DFT results

Calculations on the cadmium mercury sulfide Cd3HgS4 (P3m1) with DFT (r2SCAN) yield a volume of 25.6 Å³/atom.

Calculations on cubic ZrN (+2.25% shear strain between [001] and [110]) with AM05 (remark: without LO-TO splitting) yield a highest zone-center phonon of 496 cm-1.

With MACE-MPA-0 (machine-learned potential), we obtain for the lanthanum gold silver germanide LaAuAgGe2 (I-4m2) a shear modulus (Hill average) of 33.95 GPa, a Young's modulus (Hill average) of 89.66 GPa, an elastic constant C11 of 136.3 GPa, an elastic constant C12 of 44.21 GPa, an elastic constant C13 of 66.50 GPa and an elastic constant C33 of 122.9 GPa.

Calculations on the iron nitride Fe3N (P6322) with DFT (LDA) yield a density of states within about 0.2 eV of the Fermi level of 0.858 states/eV per atom, a spin polarisation near the Fermi level of -41.05 % and a largest spin moment on one atom of 1.879 μB. When it is measured, the ordered moment is 2.2 μB (powder, for Fe, 4.2 K, time-of-flight neutron diffraction).

With hybrid DFT (HSE06), we obtain for Pd2TlRbCs2S4 (Cm) (+3.38% shear strain between [001] and [010]) a calculated band gap of 2.18 eV.

Calculations on AgTeS (P1) with PET-OMat-S (machine-learned potential) yield a shear modulus (Hill average) of 9.07 GPa, a Young's modulus (Hill average) of 24.21 GPa, a highest zone-centre vibration of the computed cell of 481.1 cm⁻¹, a Poisson's ratio (Hill average) of 0.335, a longitudinal speed of sound in a polycrystal of 2.603 km/s and a transverse speed of sound in a polycrystal of 1.296 km/s.

With GW (G0W0@HSE06), we obtain for Cd4Se3Te (Cm) a calculated smallest direct gap of 1.579 eV.

Calculations on ZrTi2Ga4 (I4/mmm) with PET-OMAD-S (machine-learned potential) yield a volume of 16.2 Å³/atom.

Calculations on YNi3Mn2 intermetallic (P6/mmm) with DFT (r2SCAN) yield a volume of 14.8 Å³/atom.

With vdW-DF2, we obtain for Ga3In2Bi5 intermetallic (I-4m2) a formation energy of -0.03 eV/atom.

Calculations on Cu2MgSiSTe3 (Cm) with DFT (PBEsol) yield a volume of 24.7 Å³/atom.

With DFT (r2SCAN), we obtain for TaPt intermetallic (P4/nmm) a density of states within about 0.2 eV of the Fermi level of 0.426 states/eV per atom and a mean Fermi velocity of 6.003 10⁵ m/s.